Computed values

Within GGA-PBEsol, CaInF6 in Fm-3m is found to have an electronic density of states near the Fermi level (within about 0.2 eV) of 1.698 states/eV per atom, a G_Hill of 12.62 GPa, an E_VRH of 35.05 GPa, an elastic stiffness c11 of 124.5 GPa, an elastic stiffness c12 of 16.39 GPa and an elastic stiffness c44 of 1.62 GPa.
Within AM05, MnBPb in P21/m (spins 90° spiral) is found to have a computed bandgap energy of 0.0 eV.
CoSc2Mg2 in I4/mmm was studied in LAK (remark: doubtful: it relaxed to a cell whose proportions differ from the given one's by over 8%), where its volume equals 21 Å³ per atom.
Within GGA-PBEsol, Pt8Ti in I4/mmm (uniaxial strain ε = -2% along [110]) is found to have a volume of 15 Å³ per atom. Experimentally, unstrained Pt8Ti (I4/mmm) has a volume of 14.96 Å³/atom (diffraction).
Within HSE06, Cd3MgS3Se in Pmmm (+0.75% (100) biaxial strain) is found to have a computed bandgap energy of 0.8 eV.
Within GGA-PBEsol, Ni2Mn3RhFe2 in R3m (remark: doubtful) is found to have a volume of 11 Å³ per atom.
Within LDA, ReTa2S2Se4 in P3m1 is found to have an E_form of -0.7 eV per atom.
Within r²SCAN, C6H8N2 in P2_1/c (external pressure of 4.5 GPa) is found to have a computed bandgap energy of 2.4 eV.
Within GGA-PBEsol, Ni3PtFe2 in P4/mmm (-2.4% (001) biaxial strain) is found to have a magnetic moment of 1.2 μB per atom.
CrSnInCl6 in P3 (+3% shear deformation between [1-100] and [11-20]) was studied in vdW-DF-cx, where its magnetic moment equals 0.3 μB per atom.
Within r²SCAN, Al3NiLuLa2Ge2 in Amm2 (uniaxial strain ε = +3% along [010]) is found to have a volume of 21 Å³ per atom.
Within PET-OMAD-S (machine-learned potential), zinc-blende mercury(II) telluride is found to have an E_form of -0.1 eV per atom. In the lab, it shows a formation enthalpy of -33.9 kJ/mol (298 K).
Within GGA-PBEsol, IrRhZnAl in P-43m is found to have an E_form of -0.7 eV per atom.
calcium dioxide in I4_1/amd was studied in AM05 (remark: doubtful), where its electronic density of states near the Fermi level (within about 0.2 eV) equals 0.391 states/eV per atom.
NdOAt in P4/nmm was studied in HSE06+D3(BJ), where its computed bandgap energy equals 3.0 eV.
Al3Fe5 in Cmmm (uniaxial strain ε = +0.75% along [001]) was studied in BEEF-vdW, where its electronic density of states near the Fermi level (within about 0.2 eV) equals 1.154 states/eV per atom, its spin polarization around the Fermi energy equals -62.35 % and its largest local spin magnetic moment μ_spin equals 2.495 Bohr magnetons.
ScRu2As2 in I4/mmm was studied in PET-MAD-S 1.6 (machine-learned potential), where its elastic stiffness c44 equals 35.89 GPa, its isotropic Poisson ratio (VRH) equals 0.337, its longitudinal sound speed in the polycrystalline material equals 5.210 km s⁻¹, its polycrystalline transverse sound velocity equals 2.582 km s⁻¹ and its θD from elastic constants equals 337.5 K.
GeSiCSn in Pmm2 was studied in optB88-vdW, where its electronic density of states near the Fermi level (within about 0.2 eV) equals 0.158 states/eV per atom.
Within SCAN+rVV10, PtTaSe3Te in Cm is found to have an electronic density of states near the Fermi level (within about 0.2 eV) of 0.537 states/eV per atom.
Within r2SCAN+D4+SOC, NaCs2NF6 in Fm-3m (external pressure of 3 GPa) is found to have a volume of 15 Å³ per atom.
SnGe2S3 in P2_1/m was studied in LDA (remark: doubtful: the gap is so narrow that the bands may be crossed or inverted), where its computed bandgap energy equals 0.1 eV.
Al5Ga3N4As4 in Cm was studied in HSE06, where its volume equals 17 Å³ per atom.
SnCu2Te3 in Imm2 (external pressure of 3 GPa) was studied in GGA-PBEsol, where its volume equals 27 Å³ per atom.
Within vdW-DF2, Pb3Sn2Se5 in I4/mmm (-0.5% biaxial strain in the (001) plane) is found to have a volume of 32 Å³ per atom.
WRu3CoSi5 in P4mm (+1.2% biaxial strain in the (001) plane) was studied in HSE12s, where its volume equals 12 Å³ per atom.
Within GGA-PBEsol, calcium silicon nitride in P4/nmm (remark: doubtful: the cell is unstable against strain in DFT) is found to have an elastic stiffness c11 of 187.9 GPa, an elastic stiffness c12 of 293.7 GPa, an elastic stiffness c13 of 61.83 GPa, an elastic stiffness c33 of 277.8 GPa and an elastic stiffness c44 of 78.89 GPa.
IrInF6 in R-3 was studied in PET-MAD-S 1.6 (machine-learned potential), where its G_Hill equals 24.65 GPa, its E_VRH equals 62.54 GPa, its elastic stiffness c11 equals 66.82 GPa, its elastic stiffness c12 equals 18.12 GPa, its elastic stiffness c13 equals 42.59 GPa and its elastic stiffness c33 equals 88.80 GPa.
Within GGA-PBEsol, Sc3CoGa3Ge2 in P-62m (remark: without LO-TO splitting) is found to have a highest-frequency Γ mode without LO–TO splitting of 270 cm^-1.
Within r²SCAN, Al3TiN4 in Pm-3m is found to have a volume of 9 Å³ per atom.
Within r²SCAN, T-yttrium orthoniobate is found to have a lattice parameter a of 5.199 Å, a c-axis lattice parameter of 10.98 Å, a ρ of 5.502 g/cm3, an average distance from each atom to its closest neighbor of 1.952 Å, a minimum first-shell coordination distance d_min of Nb of 1.874 Å and a maximum first-shell bond length around niobium of 1.874 Å. Measurements on it find a = 5.16, c = 10.91 Å (scheelite) and a density of 5.7 g/cm³ (fergusonite, tetragonal, natural mineral).
GaAl3P4S12Se4 in P1 was studied in M11-L, where its electron effective mass m* equals 0.87 m_0.
Cd2Na2RbCsO4 in C2 (-1.2% (001) biaxial strain) was studied in HSE06, where its computed Eg (direct) equals 2.674 eV.